* Sn2ZrHf3 in P-4m2, tetragonal: DFT (r2SCAN) average volume per atom 22 A^3/atom
* lanthanum orthotantalate in I4_1/amd, tetragonal: DFT (r2SCAN) density 6.417 g cm⁻³, nearest-neighbor distance averaged over all atoms 1.953 Å, lattice parameter along the a axis 7.591 Å, unit cell dimension c 6.896 Å, mean separation ⟨d⟩ between tantalum and its 4 closest neighbors 1.855 Å
* ZnMg3O4 in Cmmm, orthorhombic, at 4 GPa: DFT (PBEsol) lowest q = 0 optical phonon frequency ν_opt (minus sign if imaginary) 162.7 cm-1, directionally averaged lattice thermal conductivity κ_L at 300 K 22.42 W/mK, Tr(κ_L)/3 at 300 K with zero isotopic mass variance 23.46 W/mK
* YHfB4 in Pmmm, orthorhombic: SevenNet-l3i5 (machine-learned potential) lowest q = 0 optical phonon frequency ν_opt (minus sign if imaginary) 141.1 cm-1
* molybdenum mononitride in R3m, rhombohedral, on the lattice of TiN: DFT (PBEsol) ρλ figure of merit for basal-plane transport 5.669 10⁻¹⁶ Ω m², out-of-plane (c-axis) ρλ product 19.96 10⁻¹⁶ Ω m²
* lithium indate in R-3m, rhombohedral: hybrid DFT (HSE06) calculated min. direct gap 4.092 eV
* Zn3Mg3Se5Te in P3m1, trigonal: DFT (PBEsol) lowest q = 0 optical phonon frequency ν_opt (minus sign if imaginary) 25.49 cm-1
* SrB2PtO6 in R-3, +2% biaxial strain in the (11-20) plane: PET-MAD-S 1.6 (machine-learned potential) total energy per atom referenced to zero strain 5.532 meV per atom, average in-plane stress (tensile positive) 3.737 GPa
* Ga6P3NSb2 in Cm, monoclinic: DFT (r2SCAN) density 5.067 g cm⁻³, nearest-neighbor distance averaged over all atoms 2.279 Å, lattice parameter along the a axis 16.84 Å, lattice parameter b 3.908 Å, unit cell dimension c 7.871 Å, β (conventional cell) 103.5 deg
* Zn4Se3Te in R3m, rhombohedral: Stillinger-Weber (force field) elastic modulus C44 24.77 GPa, Poisson's ratio (Hill) 0.315, longitudinal sound velocity v_l (polycrystalline) 4.703 km/s, transverse wave speed c_T in a polycrystalline solid 2.442 km/s, Debye temperature from elastic constants 280.9 K
* Tl2K2Rb3CsTe4 in Pm, monoclinic: DFT (r2SCAN) average volume per atom 47 A^3/atom
* Bi2Li5Rb in P3m1, trigonal: DFT (r2SCAN) calculated min. direct gap 0.183 eV
* GaCdSc2 in Fm-3m, cubic, on the lattice of Sc2ZnGa: DFT (PBEsol) lowest q = 0 optical phonon frequency ν_opt (minus sign if imaginary) 147.7 cm-1
* TiGeO4 in Cmmm, orthorhombic, at 5 GPa: rigid-ion Morse (force field) average volume per atom 10 A^3/atom
* Hf3Si4C7 in R3m, rhombohedral: RS-DDH+SOC calculated band gap 1.4 eV
* Lu3TeS2 in P-3m1, trigonal: optB88-vdW N(E) within ~0.2 eV of E_F 0.492 states/eV per atom
* Ga2NbMg in P4/mmm, tetragonal: DFT (PBEsol) N(E) within ~0.2 eV of E_F 0.535 states/eV per atom, ⟨v_F⟩ 5.361 10⁵ m/s, VRH shear modulus G 57.39 GPa, Young's modulus (Voigt–Reuss–Hill average) 146.8 GPa, elastic modulus C11 156.2 GPa, elastic modulus C12 77.60 GPa
* AlGa3Sb4 in Amm2, orthorhombic: DFT (r2SCAN) average volume per atom 29 A^3/atom
* diyttrium trisulfide in P-3m1, trigonal: optPBE-vdW average volume per atom 26 A^3/atom; vs experimental value: Y2S3 (P21/m): volume = 23.57 Å³/atom (293 K, diffraction)
* BiTi2Sc2Sb in I4mm, tetragonal: DFT (PBEsol) (remark: without LO-TO splitting) ω_max(Γ) 264 cm-1
* gallium monotelluride in R-3m, rhombohedral: DFT (LDA) N(E) within ~0.2 eV of E_F 0.030 states/eV per atom
* SnMnZn in P4/nmm, tetragonal, on the lattice of MgMnSn: DFT (PBEsol) (remark: without LO-TO splitting) ω_max(Γ) 192 cm-1
* BaZrSb2O8 in P-3m1: HLE16 effective mass of electrons 0.66 mₑ
* InAuNiPd in Pmmm, orthorhombic, -2% biaxial strain in the (001) plane: WC (remark: doubtful) ⟨v_F⟩ 4.135 10⁵ m/s
* hcp nickel, +4.5% shear strain between [1-100] and [11-20]: DFT (LDA) N(E) within ~0.2 eV of E_F 1.980 states/eV per atom, ⟨v_F⟩ 1.995 10⁵ m/s, spin polarization P close to the Fermi level -81.96 %, max. atomic spin moment m_s 0.637 Bohr magnetons, total energy per atom referenced to zero strain 7.137 meV per atom, shearing stress (τ) 4.883 GPa; vs experimental value: unstrained Ni (Fm-3m): ordered moment = 0.62 μB (for Ni, neutron scattering)
* Zn2MgO3 in Pmm2, orthorhombic: DFT (r2SCAN) (remark: without LO-TO splitting) ω_max(Γ) 616 cm-1
* Sn2BeMgP2As2 in P1, triclinic: DD-r2SCANH calculated min. direct gap 1.669 eV
* Mg4Hg2SeTe5 in P3m1, trigonal, +1.6% uniaxial strain along [11-20]: DFT (r2SCAN) calculated band gap 0.2 eV
* Al2PtIr in Fm-3m, cubic: DFT (r2SCAN) N(E) within ~0.2 eV of E_F 0.568 states/eV per atom, ⟨v_F⟩ 5.349 10⁵ m/s, Drude plasma energy ħω_p averaged over directions 6.532 eV, product of resistivity and electron mean free path, averaged over directions 8.135 10⁻¹⁶ Ω m²
* ZnMg2As2 in P3m1, trigonal, -0.75% biaxial strain in the (0001) plane: DFT (PBEsol) lowest q = 0 optical phonon frequency ν_opt (minus sign if imaginary) 93.16 cm-1, directionally averaged lattice thermal conductivity κ_L at 300 K 2.189 W/mK, phonon thermal conductivity perpendicular to the c-axis at 300 K 2.503 W/mK, c-axis κ_lat at 300 K 1.561 W/mK, Tr(κ_L)/3 at 300 K with zero isotopic mass variance 2.212 W/mK
* V2YLaO8 in I-4, tetragonal, -3% biaxial strain in the (100) plane: DFT (PBEsol) total energy per atom referenced to zero strain 13.54 meV per atom, average in-plane stress (tensile positive) -5.886 GPa
* TiV2SiC4 in P3m1, trigonal, +0.75% uniaxial strain along [0001]: MACE-MPA-0 (machine-learned potential) average volume per atom 12 A^3/atom